Computed values

Q: What does PET-OMAD-S (machine-learned potential) give for PdAl2 in I4/mmm?
A: The volume is 14.9 Å³/atom.

In the lab, unstrained V2O3 (R-3c) shows a volume of 9.88 Å³/atom (diffraction).
Q: What does r2SCAN meta-GGA give for corundum V$_2$O$_3$ in R$\bar{3}$c, #167 (-2% biaxial strain parallel to (11$\bar{2}$0)) (remark: doubtful)?
A: The volume is 9.9 Å³/atom.